Ga2AlN3 (P3m1), at 16 GPa by PBEsol -> electron band mass 0.26 m0
CuInBr4 (R-3m) by PBE (remark: doubtful: it includes the strain energy of another functional's geometry) -> heat of formation -0.48 eV atom⁻¹
Cs2PdC2 (P-3m1) by LDA (remark: without LO-TO splitting) -> maximum zone-center phonon frequency (no LO-TO splitting) 1862 cm⁻¹; vs experiment: highest zone-centre phonon = 1841 cm⁻¹ (powder, Raman)
Ba2TiVS6 (P-3m1), +0.75% biaxial strain in the (0001) plane by PBEsol -> lattice parameter along the a axis 6.711 angstrom, cell parameter along the c axis 5.560 angstrom, density 4.332 g/cm3, average distance from each atom to its closest neighbor 2.566 angstrom, smallest first-neighbour distance of barium 3.343 angstrom, first-shell Ba bond distance (max.) 3.429 angstrom
MgZn2Te3 (P3m1), -1.6% biaxial strain in the (11-20) plane by r2SCAN -> average volume per atom 29.7 Å3/atom
Zr2Ta5C7 (C2/m) by MACE-MPA-0 (machine-learned potential) -> polycrystalline shear modulus in the Voigt-Reuss-Hill approximation 219.4 GPa, Hill Young's modulus EH 545.2 GPa
Hf4CN2 (I-4m2) by PBE -> average volume per atom 13.7 Å3/atom
α-Si3N4 (P31c) by PBE -> average volume per atom 10.7 Å3/atom; vs experiment: volume = 10.49 Å³/atom (diffraction)
ErZrC2 (R-3m) by PBE+U -> net magnetization 0.75 μ_B/atom
Zn2SSe (Cm) by PBEsol -> average volume per atom 20.8 Å3/atom
WSnO4 (Pnna) by MACE-MPA-0 (machine-learned potential) -> average volume per atom 14.5 Å3/atom; vs experiment: volume = 13.65 Å³/atom (diffraction)
MnFe2Pd4Ni5 (Pmm2), +1% biaxial strain in the (001) plane by PBE -> net magnetization 1.20 μ_B/atom
Ba2LaNbO6 (C2/m), -0.8% (010) biaxial strain by PBEsol -> average volume per atom 15.7 Å3/atom; vs experiment: unstrained Ba2LaNbO6 (C2/m): volume = 16.10 Å³/atom (diffraction)
D022-TiGa3 (I4/mmm), ε_biax = +1.6% in the (100) plane, all other strains zero by PBEsol (remark: doubtful) -> mean in-plane normal stress in the tension-positive convention 3.678 GPa
TiWCr2C2 (P4mm), +0.75% [110] uniaxial strain by PET-MAD-S 1.6 (machine-learned potential) -> average volume per atom 10.9 Å3/atom
alpha-CdIn2Se4, sheared by +2.25% between the [110] and [001] axes by PBEsol (remark: without LO-TO splitting) -> maximum zone-center phonon frequency (no LO-TO splitting) 210 cm⁻¹
Li8PbO6 (R-3), +0.8% [0001] uniaxial strain by PBE0@PBE -> calculated smallest direct gap 4.896 eV
GeSi2N4 (Pm), +2% [010] uniaxial strain by PET-OMAD-S (machine-learned potential) -> energy difference ΔE with respect to the unstrained lattice 5.451 meV/atom, tension-positive uniaxial stress 7.869 GPa
Sc2CH2 (I-4m2) by PET-OMAD-S (machine-learned potential) -> average volume per atom 16.9 Å3/atom
In7P5As2 (Imm2), ordered, space group Imm2, 43% unlike pairs by HSE06+D3(BJ) (remark: doubtful: it includes the strain energy of another functional's geometry) -> energy per atom referenced to the Imm2-ordered phase with 29% unlike pairs 0.193 meV/atom
rutile GeO2 (P4_2/mnm) by PBEsol (remark: doubtful) -> average distance from each atom to its closest neighbor 1.890 angstrom, ⟨dNN⟩ (Ge site, 6-fold coordination) 1.900 angstrom
beta-Ge3N4 (P6_3/m), starting from the P63 structure by LDA -> average volume per atom 12.3 Å3/atom
Mg6SnS4Te3 (Immm), -0.5% (001) biaxial strain by PET-OMAD-S+D3(BJ) (machine-learned potential) -> energy difference ΔE with respect to the unstrained lattice 0.444 meV/atom, mean in-plane normal stress in the tension-positive convention -0.677 GPa
Ni3Sb (Pmmn), -1% [001] uniaxial strain by PBE -> average volume per atom 12.9 Å3/atom; vs experiment: unstrained Ni3Sb (Pmmn): volume = 13.02 Å³/atom (diffraction)